First-principles data

[DFT-PBEsol] BaTl₂ [P6₃/mmc], (112̄0) face, t_film = 5.2 Å: mean distance to the nearest neighbour = 3.207 Å, distance between the film's outermost nuclei = 2.774 Å, shortest distance between two atoms = 2.968 Å
[DFT-PBE] SrAu2 [P6/mmm], (11-20) surface, 12.0 Å film: surface energy = 0.69 J/m2
[DFT-PBE] Cu2GaAlO4 [P-6m2], Cd substituting for Al, 16.7% Cd: computed widest gap near the Fermi level = 0.870 eV, computed gap between filled and empty levels = 0.000 eV; vs measured: undoped CuAl0.5Ga0.5O2 (alloy, R-3m): band gap = 2.84 eV (optical absorption)
[revPBE] geikielite (MgTiO3) [R-3] (remark: doubtful: it includes the strain energy of another functional's geometry): formation energy = -2.80 eV/atom; vs measured: formation enthalpy = -1572 kJ/mol (powder, 298 K, quoted from thermochemical tables)
[PET-OMat-S (machine-learned potential)] chalcopyrite As₂BeSn, silicon dopant on a tin site, 1 of 8 replaced: substitution energy = 0.09 eV
[DFT-PBEsol] O₃ScY [P2₁/m], (010) face, t_film = 3.7 Å: electron affinity = 1.74 eV
[r²SCAN+rVV10] Al₅Ni₂ [C2/m]: density of states within about 0.2 eV of the Fermi level = 0.328 states/eV per atom
[rev-vdW-DF2] Ag₂Mo₃ [C2/m]: density of states within about 0.2 eV of the Fermi level = 0.622 states/eV per atom
[DFT-r2SCAN] CuGaGe2O6 [R3], neutral Ge vacancy (site 1 of 2), 40-atom cell, from the pure elements (remark: doubtful: it includes the strain energy of another functional's geometry): formation energy = 1.86 eV
[HSE06@PBE] 2H-CdI₂, atomically thin sheet, 3-layer-thick film: computed smallest direct gap = 3.367 eV; vs measured: CdI2 (P63mc): smallest direct gap = 3.8 eV (at an unstated temperature, by optical reflectivity, on a single crystal)
[rev-vdW-DF2] GeSb₂Se₄, neutral selenium-site vacancy (site 3 of 4) in a sheet, 28-atom simulation cell (remark: doubtful): net spin moment of the cell = 0.162 μB, largest spin moment on one atom = 0.034 μB
[DFT-PBEsol] GaIn₂P₃ [P3m1], (112̄0) face, t_film = 6.1 Å: electron affinity = 4.77 eV